DFT (r2SCAN) run on Be₄C₂NSc in No. 11 finished: G = 203 GPa, E = 457 GPa
DFT (r2SCAN) run on BeMoO3 in P21/c finished: G = 141.7 GPa, E = 358 GPa
DFT (r2SCAN) run on CuFe₂HK₂S₄ in No. 39 finished: G = 16 GPa, E = 42 GPa
r²SCAN+U run on CoI₂O₈ in No. 40 finished: G = 23 GPa, E = 61 GPa
r²SCAN+U run on Ba₂CuO₃ in No. 71 finished: G = 41 GPa, E = 107 GPa
DFT (r2SCAN) run on As₃Ba₂Fe₂PZn₂ in No. 99 finished: G = 34 GPa, E = 86 GPa
DFT-PBEsol run on CoCrN₂ in No. 115 finished: G = 50 GPa, E = 141 GPa
DFT (r2SCAN) run on As₈LiV₇ in No. 12 finished: G = 65 GPa, E = 160 GPa
DFT (r2SCAN) run on tongbaite (C₂Cr₃), treated as non-magnetic finished: G = 185 GPa, E = 470 GPa; vs measured: C2Cr3 (Pnma): shear modulus = 182 GPa (polycrystal, ultrasonic interferometry); C2Cr3 (orthorhombic, Pnma): Young's modulus = 400 GPa (approximate value)
DFT (r2SCAN) run on HgMg₃O₄ in No. 31 finished: G = 38 GPa, E = 103 GPa
DFT (r2SCAN) run on 2H-NbSe2 in P63/mmc finished: G = 19 GPa, E = 48 GPa
DFT (r2SCAN) run on LiN₄Ti₂V in No. 166 finished: G = 125 GPa, E = 307 GPa